First-principles data

orthorhombic InLaO3 by HSE06 → calculated minimum direct band gap 4.31 eV, calculated band-gap energy (incl. SOC) 4.31 eV
Zn3AuLa in Cmcm by r²SCAN → R(450 nm) 58 %, R(550 nm) 60 %, R(633 nm) 62 %, R(650 nm) 63 %
AmAt2·2H2O in C2/c by r²SCAN → absolute local spin moment on Am including SOC 6.35 μ_B, total spin magnetic moment with spin-orbit coupling 6.88 μB per formula unit
TlLi2 in Cmcm by r²SCAN → R(450 nm) 48 %, R(550 nm) 51 %, R(633 nm) 60 %, R(650 nm) 62 %
AlInAu2Sr in P4/nmm by r²SCAN → density of states at the Fermi level 0.43 per eV per atom
La3CaP4 in Pm-3m by r²SCAN+rVV10 → per-atom electron population of the occupied La(5d) states 2.0, per-atom electron population of the occupied La(4f) states 0.2, centroid of the occupied La 4f PDOS (E_F = 0) -0.76 eV, per-atom electron population of the occupied P(3p) states 4.1, centroid of the occupied P 3p PDOS (E_F = 0) -1.05 eV
Bi3Sb2Te2 in C2/m by r²SCAN+rVV10 → mean Bader charge on bismuth atoms 0.51 e, mean Bader charge on antimony atoms -0.22 e, mean Bader charge on tellurium atoms -0.55 e
ordered Sn0.5Ge0.5PO4 in C2/m by r²SCAN → elastic constant C11 142 GPa, elastic constant C12 75.7 GPa, elastic constant C13 36.9 GPa, elastic constant C22 282 GPa, elastic constant C23 62.3 GPa, elastic constant C33 139 GPa
PuMnCd2O6 in R-3 by r²SCAN+U → E_above_hull 116 meV per atom, mass density 8.20 g/cm^3, formation enthalpy with spin-orbit coupling -2.126 eV/atom
GdKCl4 in P-1 by r²SCAN+rVV10 shifted to the HSE06 gap → direct-transition absorption onset at α = 1 × 10⁴ cm⁻¹ 5.93 eV, calculated absorption onset relative to the band gap 0.08 eV, direct-transition absorption onset at α = 10 × 10⁴ cm⁻¹ 6.24 eV, direct optical absorption coefficient α at λ = 589 nm 0.00 per μm, η_max of an ideal 0.5 μm thick solar cell (direct transitions only) 0.0 %
AlPd2MgSr2 in Ibam by r²SCAN → V_zz(Al) -0.32 ×10²¹ V/m², Al quadrupolar asymmetry parameter η_Q 0.32, Al quadrupolar coupling constant C_Q (absolute value) 1.14 MHz, maximum aluminum nuclear quadrupole resonance (NQR) frequency 0.335 MHz
ZnSr3Ba in C2/m by r²SCAN → worst-axis ρ_0λ 87.9 ×10⁻¹⁶ Ω m², degree of transport spin polarisation -57 %
GaNi3La4 in Pmm2 by r²SCAN → per-atom electron population of the occupied Ga(4s) states 1.2, centroid of the occupied Ga 4s PDOS (E_F = 0) -6.25 eV, per-atom electron population of the occupied Ga(4p) states 2.1, centroid of the occupied Ga 4p PDOS (E_F = 0) -1.77 eV
Y2SbS in R-3m by r²SCAN+rVV10 → absorptive part of the interband relative permittivity at 3 eV 9.7, absorptive part of the interband relative permittivity at 5 eV 7.2
Hf2Te3 in C2/m by HSE06 → calculated band-gap energy (incl. SOC) 0.00 eV
C14H12Br2N8O4Pd in P-1 by r²SCAN+rVV10 → mean atomic volume 11 Å³/atom; vs measured: volume = 11.47 Å³/atom (293 K, diffraction)
Sn2Al3Y3 in Cmcm by r²SCAN → mean atomic volume 24 Å³/atom
Hg2OCl in C2/c by r²SCAN shifted to the HSE06 gap → static index of refraction (electronic only) 2.41, ion-clamped dielectric constant 5.80, index of refraction n for 589 nm light 2.61, long-wavelength Δn 0.250, Δn at 589 nm 0.334, constringence 7.1; vs measured: refractive index = 2.64 (terlinguaite, at 589 nm, biaxial crystal)
NiPd3Se6 in R3 by r²SCAN → average Bader volume of Ni 11.1 Å³, average Bader volume of Pd 16.3 Å³, average Bader volume of Se 22.8 Å³
CuYFr2Cl6 in Fm-3m by r²SCAN+rVV10 → DOS effective mass m_d* of the conduction band 6.1 mₑ, N_c at 300 K 3.8e+20 cm⁻³, splitting between the lowest and second-lowest conduction bands 0.00 eV, m_h* 3.0 mₑ, valence band DOS mass 15 mₑ, effective density of states for holes at T = 300 K 1.5e+21 cm⁻³
Li5BrO6 in C2/m by r²SCAN + SOC → spin splitting ΔE_VB 0.00 meV, VB spin-splitting coefficient α 0.00 eV Å, conduction-band spin splitting 0.00 meV, conduction-band spin-splitting coefficient α 0.00 eV Å
GeSb4S7 in P21/m by r²SCAN+rVV10 → per-atom electron population of the occupied S(3p) states 4.6, VBM-referenced center of mass of the occupied S 3p partial DOS -2.80 eV
Ga6In8Mg in R-3 by r²SCAN → R(450 nm) 79 %, R(550 nm) 80 %, R(633 nm) 79 %, R(650 nm) 79 %
GaCuNiCa in R3m by r²SCAN → unscreened Drude plasma frequency ħω_p 6.05 eV, lowest of the three principal unscreened plasma energies 3.45 eV, lowest plasmon excitation energy 5.86 eV, plasmonic figure of merit −ε′/ε″ at 633 nm 0.49, solar absorptance α_s (opaque) 36 %, luminous transmittance of a 10 nm thick film 44 %